compound, symmetry, theory, volume [Å³ per atom], experimental value
Al4RhF15, R32, r2SCAN, 10.8, -
CuNb6Te, Pm-3, r2SCAN, 17.5, -
Bi3SeS3, P21/m, r2SCAN+rVV10, 28.1, -
ZnMg3CaO5, R3m, r2SCAN+rVV10, 10.1, -
HgSe, P-3m1, r2SCAN+rVV10, 28.6, HgSe (F-43m): volume 27.98 Å³/atom (diffraction)
InSc3O6, R-3, HSE06, 12.2, -
NiLiSb, F-43m, r2SCAN+rVV10, 16.6, -
In4Na2K3I9, Immm, r2SCAN+rVV10, 38.0, -
Gd2CrO6, C2/c, r2SCAN, 13.3, -
Zn6Ru, Fm-3m, r2SCAN, 14.9, -
FeNi6Si, Fm-3m, r2SCAN, 10.7, -
Ta17HfMnLi17O36, Cm, r2SCAN, 9.6, -
Re2Ta2CrO15, P-1, r2SCAN+rVV10, 13.1, -
WNb31Ge15B, Cm, r2SCAN, 16.9, -
CuReO4 (copper(I) perrhenate), P-3, r2SCAN+U+rVV10, 16.9, -
ZnCd2HgBaTe5, P212121, r2SCAN+rVV10, 33.7, -
WLuN3, C2/c, r2SCAN, 14.1, -
La16ZnPdIn14O48, P-1, r2SCANh, 13.8, -
SbIF2, Pmn21, r2SCAN+rVV10, 26.6, -
Mo2GeB2, I-4m2, r2SCAN, 11.2, -
WNb2O8, Pmmn, r2SCAN+rVV10, 13.9, -
NiMg2O4, Cmmm, HSE06, 10.0, -
Li3AsO4 (lithium arsenate), Pmn21, r2SCAN+rVV10, 10.2, -
Y9C3O2NF6, P1, r2SCAN, 14.6, -